Calculated properties

[r2SCAN+D3(BJ)] rhombohedral ZrS2 (R-3m): lattice parameter a = 3.673 Å, unit-cell edge length c = 35.43 Å, density = 3.738 g/cm3, mean nearest-neighbour distance = 2.563 Å [observed: ZrS2 (C6 (CdI2 type), P-3m1): density 3.87 g/cm³ (298 K)]
[r2SCAN meta-GGA] trigonal VTa4NbC6 (P-3m1): lattice parameter a = 3.133 Å, unit-cell edge length c = 15.24 Å, density = 12.04 g/cm3, mean nearest-neighbour distance = 2.198 Å
[r2SCAN meta-GGA] tetragonal HfTi2Al4 (I4/mmm): lattice parameter a = 6.660 Å, unit-cell edge length c = 5.345 Å, density = 5.353 g/cm3, mean nearest-neighbour distance = 2.661 Å
[r2SCAN meta-GGA] ZrPtNi4 (F-43m), at 2.5 GPa: lattice parameter a = 6.700 Å, density = 11.51 g/cm3, mean nearest-neighbour distance = 2.493 Å
[r2SCAN meta-GGA] Zr2Ta2Rh (I4/mmm): lattice parameter a = 3.333 Å, unit-cell edge length c = 16.82 Å, density = 11.50 g/cm3, mean nearest-neighbour distance = 2.838 Å
[r2SCAN meta-GGA] orthorhombic WNi2 (Immm), (001) plane strained biaxially by -1%: lattice parameter a = 2.606 Å, lattice parameter b = 3.570 Å, unit-cell edge length c = 7.710 Å, density = 13.94 g/cm3, mean nearest-neighbour distance = 2.538 Å, smallest first-neighbour distance of nickel = 2.534 Å
[HSE06 hybrid DFT] tetragonal Zn3S2Te (I-4m2), (001) plane strained biaxially by +2.4%: lattice parameter a = 4.114 Å, unit-cell edge length c = 16.39 Å, density = 4.641 g/cm3, mean nearest-neighbour distance = 2.438 Å, smallest first-neighbour distance of tellurium = 2.614 Å, longest center-to-vertex distance in the Te coordination polyhedron = 2.614 Å
[r2SCAN meta-GGA] trigonal CsRbLiRhBr6 (P3m1): lattice parameter a = 7.477 Å, unit-cell edge length c = 6.434 Å, density = 4.305 g/cm3, mean nearest-neighbour distance = 2.760 Å, smallest first-neighbour distance of lithium = 2.688 Å, longest center-to-vertex distance in the Li coordination polyhedron = 2.698 Å
[r2SCAN meta-GGA] orthorhombic B3As2Sb (Imm2), (010) plane strained biaxially by +2.4%: lattice parameter a = 3.578 Å, lattice parameter b = 10.42 Å, unit-cell edge length c = 5.068 Å, density = 5.344 g/cm3, mean nearest-neighbour distance = 2.118 Å, smallest first-neighbour distance of boron = 2.085 Å
[r2SCAN meta-GGA] CdPb2S3 (Immm): lattice parameter a = 4.055 Å, lattice parameter b = 5.894 Å, unit-cell edge length c = 12.32 Å, density = 7.029 g/cm3, mean nearest-neighbour distance = 2.803 Å, smallest first-neighbour distance of sulfur = 2.726 Å
[r2SCAN meta-GGA] RbAsS2 (Cc): lattice parameter a = 13.12 Å, lattice parameter b = 6.599 Å, unit-cell edge length c = 6.243 Å, density = 2.889 g/cm3, mean nearest-neighbour distance = 2.466 Å, conventional unit cell angle β = 107.3 deg
[r2SCAN meta-GGA] beta-cristobalite SiO2 (I-42d): lattice parameter a = 4.962 Å, unit-cell edge length c = 7.325 Å, density = 2.213 g/cm3, mean nearest-neighbour distance = 1.613 Å, average distance between O and its 2 nearest neighbours = 1.613 Å [observed: a = 5.07, c = 7.17 Å (β-cristobalite); SiO2 (amorphous, fused quartz fiber): density 2.2 g/cm³]
[r2SCAN meta-GGA] monoclinic HfTi3C2 (Pm): lattice parameter a = 5.256 Å, lattice parameter b = 3.139 Å, unit-cell edge length c = 5.419 Å, density = 6.837 g/cm3, mean nearest-neighbour distance = 2.133 Å, conventional unit cell angle β = 109.9 deg
[r2SCAN meta-GGA] orthorhombic Y2Ni2Ga (Immm), (001) plane strained biaxially by -0.75%: lattice parameter a = 4.140 Å, lattice parameter b = 5.284 Å, unit-cell edge length c = 8.343 Å, density = 6.640 g/cm3, mean nearest-neighbour distance = 2.637 Å, smallest first-neighbour distance of nickel = 2.474 Å
[r2SCAN meta-GGA] tetragonal BaHfN2 (P4/nmm): lattice parameter a = 4.133 Å, unit-cell edge length c = 8.391 Å, density = 7.968 g/cm3, mean nearest-neighbour distance = 2.228 Å [observed: a = 4.128, c = 8.382 Å (powder, diffraction)]
[r2SCAN meta-GGA] tetragonal HfZrTa2Ge2 (I4mm), uniaxially strained by -0.5% along [110]: lattice parameter a = 3.854 Å, unit-cell edge length c = 14.83 Å, density = 11.71 g/cm3, mean nearest-neighbour distance = 2.761 Å, smallest first-neighbour distance of germanium = 2.773 Å, longest center-to-vertex distance in the Ge coordination polyhedron = 2.803 Å